DFT results

Q: What does PBEsol0 give for Pt substituting for Sc in zircon-type ScVO4 (I41/amd) (1 in 6)?
A: The calculated largest energy gap near the Fermi level is 3.140 eV, the calculated gap between the highest occupied and lowest unoccupied levels is 3.140 eV, the net spin magnetization integrated over the cell is 1 μ_B and the largest single-site spin moment (m_max) is 0.581 μ_B.
When undoped ScVO4 (I41/amd) is measured, the optical gap is 3.49 eV (77 K, lowest band of the luminescence excitation spectrum).

Task: estimate the PBEsol result for a (10-10) slab of La3MgZn4 (R-3m, #166) (4.4 Å thick film) (remark: doubtful).
Answer: DOS within ~0.2 eV of EF 1.098 states/eV per atom